crystal  symmetry  experiment  method  remark  result
orthorhombic PtMnGe  Pnma, No. 62  -  r2SCAN  -  ΔEf -0.5 eV per atom
monoclinic ZrBiF₇  P2₁, No. 4  -  r2SCAN  -  calculated density 4.85 g/cm³; energy relative to the most stable decomposition products 26 meV per atom; atomization energy per atom 4.95 eV per atom
hexagonal Rh₃Ni₃ScB₃  P6₃mc, No. 186  -  r2SCAN  -  atomic volume 11 Å³/atom
tetragonal GaFe₂Li  I4/mmm, No. 139  -  r2SCAN  -  atomic volume 12 Å³/atom
tetragonal CrFeTlF₆  I-4m2, No. 119  -  r²SCAN+U  -  net magnetization 0.8 μ_B/atom
orthorhombic TiCe₂N₃  Immm, No. 71  -  PBE  -  ΔEf -1.4 eV per atom
monoclinic As₂O₃  C2, No. 5  As2O3 (phase not stated): formation enthalpy = -156.4 kcal/mol (298 K)  r²SCAN+D4  -  ΔEf -1.3 eV per atom
cubic ordered Cs₀.₅Li₀.₅F  Fd-3m, No. 227  Cs0.5Li0.5F (C2/c): volume = 17.88 Å³/atom (diffraction)  r2SCAN  -  atomic volume 18 Å³/atom
tetragonal TaCu₂LiSe₄  P-42m, No. 111  -  HSE06  -  net magnetization 0.0 μ_B/atom
hexagonal Ru₃MoGd₂  P6₃/mmc, No. 194  -  r2SCAN  -  maximum local magnetic moment 7.12 Bohr magnetons; saturation magnetic polarisation Js 1.47 T; magnitude of the spin polarization at the Fermi level 29 %; FM stabilisation energy against the most favourable competing order 20 meV per magnetic atom
K2PtH6  Fm-3m  -  derived from r²SCAN and from the RPA on formation and cohesion (on PBE's orbitals)  -  random-phase approximation (RPA) correction to the energy of formation 0.08 eV per atom
RbTcF5  C2/c  -  r²SCAN+rVV10  -  maximum local magnetic moment 1.66 Bohr magnetons; saturation magnetic polarisation Js 0.00 T; FM stabilisation energy against the most favourable competing order -12.6 meV per magnetic atom
tetragonal VCuLi₂S₄  I-4, No. 82  -  r²SCAN+rVV10  -  atomic volume 19 Å³/atom
tetragonal CoCs₃Br₅  I4/mcm, No. 140  -  r²SCAN+rVV10  the magnetic order is undecided  maximum local magnetic moment 2.49 Bohr magnetons; saturation magnetic polarisation Js 0.10 T; FM stabilisation energy against the most favourable competing order 0.0 meV per magnetic atom
monoclinic UPaO₄Cl₂  Cm, No. 8  -  r²SCAN+rVV10  -  maximum local magnetic moment 0.87 Bohr magnetons; saturation magnetic polarisation Js 0.00 T; FM stabilisation energy against the most favourable competing order -8 meV per magnetic atom
monoclinic AlLiO₂  C2/m, No. 12  -  r2SCAN  -  K0 178 GPa